DFT results

When the O primary knock-on atom (PKA) in alumina (corundum structure, bonded to 4 Al, 190-atom cell at 0 K, kicked along [0.96 -1 0.04 0.74], 29° from pointing at a bonded neighbour, on a line that passes 0.8 Å from the O atom 2.6 Å ahead, one trajectory after a recoil of 46.9 eV) is calculated with PBEsol on r²SCAN geometries (remark: not checked against measurements), the E<sub>stored</sub> (relaxed defect configuration) is 10.60 eV.

When O interstitial in amorphous In-Ga-Zn-O (In:Ga:Zn = 4:2:3) (mean over sites) is calculated with r2SCAN (remark: a learned potential made the glass; not checked against measurements, and a related check on crystals missed), the (0/2-) CTL above the VBM is 0.51 eV.

We ran RPBE//rev-vdW-DF2 on CH<sub>3</sub>NHCH<sub>2</sub>* → CH<sub>3</sub>NHCH* + H* on Rh(111) (remark: not checked against measurements) and found that its reaction energy with each species adsorbed separately is -0.02 eV.

When P42/nmc ZrO<sub>2</sub> containing 3.12 cation% Ge and non-compensating O vacancies on 3.12% of the O sublattice (stress-free, one quasi-random Zr31GeO62 cell) is calculated with PBEsol (remark: not checked against measurements), the mean optical dielectric constant is 6.01.

When an O atom (bonded to 1 In, 2 Ga and 1 Zn at 1.84 to 2.22 Å) in amorphous InGaZnO4 (cooled at 3 K/ps) (defect-free, quenched sample 4) is calculated with LAK on r²SCAN geometries (remark: such values missed their lab check; a learned potential made the glass), the ¹⁷O QCC (C_Q) is 1.83 MHz.

When adsorbed HfCl<sub>4</sub> on clean TiN(100) (coverage 0.86 per nm², intact) is calculated with vdW-DF2, the shortest Hf_ads–N_surf bond distance is 2.04 Å.

When the reaction [C2H3O2]* + Zr(NMe2)4 → NMe2* + [C2H3O2]Zr(NMe2)3 (Zr(NMe2)4 = tetrakis(dimethylamido)zirconium) at a full inhibitor layer of acetic acid (bound by AcOH + OH* → C2H3O2* + H2O; 3.4 per nm²), less one molecule per cell, on a-SiO<sub>2</sub> with a surface OH coverage of 4.1 per nm² (1.45 nm² cell, gas at 10 Pa) is calculated with transition-state theory on HSE06-D3(BJ)//r²SCAN+rVV10 (remark: not checked against measurements; an unconfirmed saddle; one patch of a glass that a learned potential made; the slab has a lower form; with estimated vibrations), the log k (base 10, k in s⁻¹) for the surface reaction from the adsorbed state at 250 °C is 9.3.

When CH<sub>3</sub>C(CH<sub>3</sub>)O adsorbed on the Cu (111) facet is calculated with rev-vdW-DF2 (remark: this method missed its lab check), the energy of adsorption (negative = exothermic) is -0.45 eV and the formation energy E<sub>f</sub> with respect to gaseous CH<sub>4</sub>, H<sub>2</sub>O and H<sub>2</sub> is 2.42 eV.

We ran r2SCAN on an O atom (bonded to 2 In, 1 Ga and 1 Zn; 3.17 Å from the defect) at an O vacancy holding two H (charge +2; as one H on metal and a hydroxyl; the missing O was bonded to 2 In and 2 Zn; nearest metals In at 2.0 Å, Zn at 2.5 Å, In at 2.8 Å, Zn at 3.1 Å and Zn at 3.5 Å) in amorphous In-Ga-Zn oxide (In:Ga:Zn = 1:1:2) (remark: such values missed their lab check; a learned potential made the glass) and found that its ¹⁷O QCC (C_Q) is 3.97 MHz and its asymmetry parameter η of the electric field gradient tensor is 0.10.

When the conversion of H<sub>2</sub>O<sub>2</sub> and SiH<sub>2</sub>(GeH<sub>3</sub>)<sub>2</sub> to H<sub>2</sub>O and SiH(OH)(GeH<sub>3</sub>)<sub>2</sub> in an aqueous medium (undissociated molecules at 1 mol/L in pure water, no explicit solvent) is calculated with ωB97M-V/C-PCM//B3LYP-D4 (remark: checked against only a few measurements), the Gibbs free energy change for the reaction at 25 °C is -399.1 kJ/mol.

When the H<sub>F</sub> defect in fluorite calcium fluoride is calculated with r2SCAN (remark: may be far off, from a poor partition), the Bader charge on H for defect charge state q = +2 is 0.72 e, the Bader charge on H for defect charge state q = 0 is -0.73 e and the Bader charge on H for defect charge state q = -2 is -0.72 e.

We ran transition-state theory on r²SCAN+rVV10 on MoO2Br2 adsorbed on a full inhibitor layer of bis(dimethylamino)dimethylsilane (bound by SiMe2(NMe2)2 → SiC6H17N2* + ½ H2; 2.0 per nm²) on clean Mo(110) surface (1.54 nm² cell) (remark: not checked against measurements; it binds more strongly between the inhibitors; the adsorbed precursor is ionized, so this holds only at about one per cell; with estimated vibrations) and found that its E<sub>a</sub>(molecular desorption, 400 °C) in the Arrhenius rate law is 1.42 eV, its log10 of the pre-exponential factor for molecular desorption in s⁻¹ at 400 °C is 17.0, its log10[k<sub>des</sub>,mol (s⁻¹)] at 250 °C is 3.3, its log10[k<sub>des</sub>,mol (s⁻¹)] at 400 °C is 6.4 and its log10[k<sub>des</sub>,mol (s⁻¹)] at 550 °C is 8.3.

We ran r2SCAN on half-Heusler MgPdSb (F-43m) and found that its cell length a is 6.2939 Å. In the lab, it shows a = 6.284 Å (polycrystal, powder XRD).

We ran r²SCAN+rVV10 on an isolated Cu adatom on H-terminated Si(100)-(2×1) (one H per dimer atom) (remark: the adatom is metastable, as it's lower once it enters or rearranges the surface; may depend on the cell and k-mesh) and found that its nearest-neighbor Si distance at the lowest-energy site is 2.38 Å, its adsorption height at the most stable site, measured from the clean surface's topmost atom is -1.07 Å, its Bader charge at the most stable site is -0.10 e and its size of the adatom's Hirshfeld spin moment at its lowest-energy binding site is 0.00 μ_B.

When slip by 1/3[-1100] on (0001) in SiC (P63mc) (4H polytype, in the glide set, under 3% tensile strain along the plane's normal, counting the work against that constant stress) is calculated with r2SCAN, the Burgers vector magnitude of the slip is 1.777 Å.

When the gas-phase reaction GeCl3(StBu) → GeCl3(SH) + Me2C=CH2 is calculated with PBE0-D3(BJ) (remark: not checked against measurements), the enthalpy of activation at 298 K (one step) is 169.7 kJ/mol and the Δ‡S (one step, 298 K, 1 bar) is 21 J/(mol K).